Calculated properties

gamma-Si3N4, +4.5% uniaxial strain along [111], other dimensions held
functional: HLE17
theoretical smallest direct gap: 3.877 eV
experimental value: unstrained Si3N4 (cubic spinel, Fd-3m): band gap 4.8 eV (powder, soft X-ray absorption and emission spectroscopy)

SrPt2Zn3 [No. 191]
functional: TM
volume: 18.0 Å³ per atom